Simulation summary

Crystal	Space group	experimental value	Functional	Result
Rh3MnLa2Ge4	#115	-	r2SCAN	resistivity times mean free path along worst axis 29.9 ×10⁻¹⁶ Ω m²
GaNiAgF6	#163	-	r²SCAN+U shifted to the HSE06 gap	refractive index at long wavelengths 1.51; electronic permittivity 2.27; refractive index at 589 nm 1.52; birefringence at long wavelengths 0.013; birefringence at 589 nm 0.013; Abbe number 65
V5NaBr12	#1	-	r²SCAN+U+rVV10	energy above hull 8 meV/atom; density 4.36 g/cm³
AuPd3Sr2Sb4	#115	-	r2SCAN	width of hyperbolic range 0.00 eV; mean interband ε2 from 800 to 2500 nm 34
MgSc4O	#15	-	r2SCAN	elastic constant (C46) 0.4 GPa
Tm2S2ICl	Pmm2	-	r²SCAN+rVV10	hole density of states mass 1.4 m_e; effective density of valence states at 300 K 4.4e+19 per cm³; distance to the next valence band 0.17 eV
Sc2MgPd4Sn	R-3m	-	r2SCAN	states at the Fermi level per eV per atom of its element (Sc 3d) 0.58; states at the Fermi level per eV per atom of its element (Pd 4d) 0.15; states at the Fermi level per eV per atom of its element (Sn 5s) 0.035; states at the Fermi level per eV per atom of its element (Sn 5p) 0.32
FeSb2	I4/mcm	-	r2SCAN	field gradient Vzz (Fe) -1.08 ×10²¹ V/m²; field gradient's asymmetry (Fe) 0.00; field gradient Vzz (Sb) -8.84 ×10²¹ V/m²; field gradient's asymmetry (Sb) 0.15; quadrupole coupling size (Sb) 116 MHz; highest NQR line (Sb) 34.7 MHz
pyrochlore yttrium dititanate	-	bulk modulus = 204 GPa (high-pressure X-ray diffraction)	r2SCAN	gap slope with pressure 13.1 meV/GPa; calculated gap slope with log volume -2.67 eV; calculated least direct gap slope with log volume -2.07 eV; hydrostatic bulk modulus 204 GPa
Mn2NiLi2O6	#64	-	r²SCAN+U	nearest neighbours (Mn–O) 1.88 Å; nearest neighbours (Li–O) 1.99 Å; nearest neighbours (Ni–O) 2.02 Å
Ga4HCl6	#31	-	r²SCAN+rVV10	electrons per atom (filled shells, Ga 4s) 1.5; band centre from the valence band top (filled shells, Ga 4s) -3.50 eV; electrons per atom (filled shells, Ga 4p) 1.2; electrons per atom (filled shells, H 1s) 1.1; band centre from the valence band top (filled shells, H 1s) -3.46 eV; electrons per atom (filled shells, Cl 3p) 5.4
Th3CmO8	#166	-	r2SCAN	mean Bader charge (Th) 2.77 e; mean Bader charge (Cm) 2.34 e; mean Bader charge (O) -1.33 e